GGA-PBEsol predicts that cubic SnCsBr3 has a theoretical minimum direct energy gap of 0.255 eV.

As measured, unstrained FeSi (cubic FeSi (B20), P213) has a smallest direct gap of 0.07 eV (single crystal, 7 K, spectroscopic ellipsometry). GGA-PBEsol predicts that ε-FeSi (space group P213) (-0.5% biaxial strain in the (111) plane) (remark: doubtful: the gap is so narrow that the bands may be crossed or inverted) has a theoretical minimum direct energy gap of 0.150 eV.

HSE predicts that SnZnSeTe (space group Pm) has a theoretical minimum direct energy gap of 0.257 eV.

WC predicts that Au2BiScO4 (gold bismuth scandium oxide) (space group #164) (-1.5% biaxial strain in the (0001) plane) has a theoretical minimum direct energy gap of 1.682 eV.

HSE06@PBE predicts that a sheet of InSb3Se6 has a theoretical minimum direct energy gap of 1.450 eV.

GW (G0W0 from PBEsol) gives Mg2SSe (space group #115) (+1.2% biaxial strain in the (001) plane) a theoretical minimum direct energy gap of 4.190 eV.

GGA-PBEsol predicts that a sheet of Sn2SSe has a theoretical minimum direct energy gap of 1.040 eV.

RPBE gives Pb3ZrTi2O9 (lead zirconium titanium oxide) (space group #164) a theoretical minimum direct energy gap of 2.287 eV.

PBE0@PBE predicts that MgGeO2 (space group #99) has a theoretical minimum direct energy gap of 3.580 eV.

PBE0 predicts that Au3AsS3 (space group #161) has a theoretical minimum direct energy gap of 2.957 eV.

As measured, GeBi4Te7 (P-3m1) has a band gap of 0.21 eV (electrical resistivity). PBE0@PBE gives GeBi4Te7 (space group #164) a theoretical minimum direct energy gap of 1.146 eV.

LDA (VWN) predicts that Cd2SeS (space group #115) has a theoretical minimum direct energy gap of 0.540 eV.

HSE gives Ge3C5 (space group P-43m) a theoretical minimum direct energy gap of 2.475 eV.

GFN1-xTB (tight binding) predicts that SiGe (space group #6) (remark: doubtful: the gap is so narrow that the bands may be crossed or inverted) has a theoretical minimum direct energy gap of 0.263 eV.

HSE06@PBE predicts that Rb4Ca3CdCl12 (space group Im-3m) (+1.5% uniaxial strain along [001]) has a theoretical minimum direct energy gap of 6.146 eV.

GGA-PBE gives AlSbO4 (space group #186) a theoretical minimum direct energy gap of 2.590 eV.

revPBE predicts that Mg3ZnSe4 (magnesium zinc selenide) (space group #65) has a theoretical minimum direct energy gap of 0.982 eV.

Experiment gives AgSbO3 (Fd-3m) an optical gap of 2.3 eV (at room temperature, by spectroscopic ellipsometry, on a polished pressed pellet). r²SCAN predicts that AgSbO3 (space group #148) (on the lattice of NaSbO3) has a theoretical minimum direct energy gap of 0.360 eV.

As measured, GaSb (zincblende, F-43m) at ambient pressure has a band gap of 0.73 eV (300 K). PBE+D3 gives GaSb (gallium antimonide) (space group #166) (at 2 GPa) (remark: doubtful: the gap is so narrow that the bands may be crossed or inverted) a theoretical minimum direct energy gap of 0.320 eV.

Measurements on unstrained ZnS (4H, P63mc) find a band gap of 3.85 eV. HSE06@PBE gives 4H-ZnS (space group P63mc) (+1.6% biaxial strain in the (0001) plane) a theoretical minimum direct energy gap of 3.282 eV.

GGA-PBE predicts that WSeTe (space group #187) has a theoretical minimum direct energy gap of 0.624 eV.

GW (G0W0 from PBE) predicts that Al2Ga2P3As (space group Pm) has a theoretical minimum direct energy gap of 2.143 eV.

HSE06@PBE predicts that Ge4STe3 (space group #6) (+2.25% biaxial strain in the (001) plane, other dimensions held) has a theoretical minimum direct energy gap of 0.833 eV.

HSE06@PBE predicts that rhombohedral GeTe (+1.5% biaxial strain in the (0001) plane, other dimensions held) has a theoretical minimum direct energy gap of 0.843 eV.

When In0.5Ga0.5N (alloy, wurtzite, P63mc) is measured, the band gap is 1.75 eV (film, 295 K, optical absorption). HSE06@PBE gives InGaN2 (indium gallium nitride) (space group #156) a theoretical minimum direct energy gap of 1.257 eV.

GW (G0W0 from PBE) gives HfZrO4 (hafnium zirconium oxide) (space group #59) (+2% biaxial strain in the (001) plane) a theoretical minimum direct energy gap of 5.469 eV.

HSE06+D4 predicts that LiAuCl2 (lithium gold chloride) (space group #166) has a theoretical minimum direct energy gap of 2.929 eV.

PBE+D3(BJ) gives In6GaAlP8 (indium gallium aluminum phosphide) (space group #6) a theoretical minimum direct energy gap of 0.842 eV.

PBE0@PBE gives Na3WN3 (space group Cc) (+1% biaxial strain in the (010) plane) a theoretical minimum direct energy gap of 3.490 eV.

HSE predicts that Cd3SSeTe (space group P3m1) has a theoretical minimum direct energy gap of 0.820 eV.

PW91 predicts that CaB2PtO6 (space group R-3) (+1.5% biaxial strain in the (10-10) plane, other dimensions held) has a theoretical minimum direct energy gap of 2.237 eV.

PBE0@PBE predicts that LuRbAsI (space group #160) (at 2 GPa) has a theoretical minimum direct energy gap of 3.363 eV.